Q: What does BEEF-vdW give for GaIn3As4 [I4/mmm, tetragonal] ((001)-plane biaxial strain: +1.6%)?
A: The calculated band gap is 0.0 eV.
As measured, unstrained GaIn3As4 (alloy, F-43m) has a band gap of 0.57 eV (13 K, photoluminescence).

Task: estimate the HSE06 result for Ta2WSiC4 [P3m1] (+1.5% biaxial strain in the (0001) plane).
Answer: calculated band gap 0.0 eV